formula, space group, method, remark, average volume per atom [A^3/atom], measured
Al₂CuGaIr₂Ti₃, "Amm2, no. 38", r²SCAN, -, 14.8, -
Ge₂Si₅Sn, "I4̄2m, no. 121", SevenNet-0 (machine-learned potential), -, 22.6, -
Co4Ni, I4/m, GGA-PBEsol, -, 10.4, -
AsSe₃Tl₃, "R3m, no. 160", MACE-MPA-0 (machine-learned potential), -, 31.7, volume = 28.50 Å³/atom (diffraction)
As₂IrLa, "R3̄m, no. 166", PET-OMat-S (machine-learned potential), -, 20.8, -
CuOPTh, "P4/nmm, no. 129", r²SCAN, -, 15.7, -
Sr2ZnPBi, P21/m, GGA-PBEsol, -, 29.9, -
As₂B₂GaInP₂, "P1, no. 1", GGA-PBEsol, -, 17.6, -
In₅P₄Sb, "Imm2, no. 44", HSE, -, 27.3, -
CuHfZn, "P6̄m2, no. 187", r²SCAN, -, 15.7, -
Ru₂Si₄Ti₃V, "Amm2, no. 38", r²SCAN, -, 14.3, -
In₂O₃, "R3̄, no. 148", r2SCAN+D3(BJ)-ATM, -, 13.4, In2O3 (R-3c): volume = 12.61 Å³/atom (diffraction)
Al₈FeRu₃Ti₄, "P4̄3m, no. 215", HSE, -, 13.9, -
CoFeNiRu, "Fmmm, no. 69", GGA-PBEsol, -, 11.2, -
Al₆CuNi₃, "Amm2, no. 38", GGA-PBEsol, -, 12.7, -
AsIn₆NP₄, "R3, no. 146", PET-OMAD-S (machine-learned potential), -, 23.8, -
As₄Ir₄Se₃Te, "R3, no. 146", MACE-MPA-0 (machine-learned potential), -, 18.6, -
SrMg4Ge3, P4/mmm, WC, -, 22.7, -
CsN₂V, "I4₁/amd, no. 141", GGA-PBEsol, -, 17.7, -
Bi₃Hf, "Cmcm, no. 63", GGA-PBEsol, -, 27.1, -
PSi, "R3m, no. 160", PBEsol+D3(BJ), doubtful: it relaxed to a cell whose proportions differ from the given one's by over 8%, 18.6, "PSi (Cmc21): volume = 20.64 Å³/atom (293 K, diffraction)"
Cl₂I₂Zr, "C2/c, no. 15", rev-vdW-DF2, -, 34.3, -
K₄P₂Zn, "R3̄m, no. 166", GGA-PBEsol, -, 33.3, volume = 34.53 Å³/atom (diffraction)
Bi₃Pd₂Sb₃Zr₄, "Fmm2, no. 42", GGA-PBEsol, -, 22.7, -
FeGa₃Mg₂, "P6₃/mmc, no. 194", GGA-PBEsol, -, 15.8, -
Cs₅F₄H, "I4/m, no. 87", HSE, -, 28.6, -
Sc₈Si, "I4/mmm, no. 139", HSE, -, 23.1, -
NiSbSn, "R3̄m, no. 166", MACE-MPA-0 (machine-learned potential), -, 21.7, -
AlIr₄Ta₃, "P4/mmm, no. 123", TM, -, 15.1, -
CeSi₂, "I4₁/amd, no. 141", MACE-MPA-0 (machine-learned potential), -, 19.7, -
HMgN, "Ama2, no. 40", PET-OMat-S+D3(BJ) (machine-learned potential), -, 9.4, "HMgN (P6/m): volume = 11.87 Å³/atom (300 K, diffraction)"
CdZr₃, "Fmmm, no. 69", GGA-PBEsol, -, 21.2, -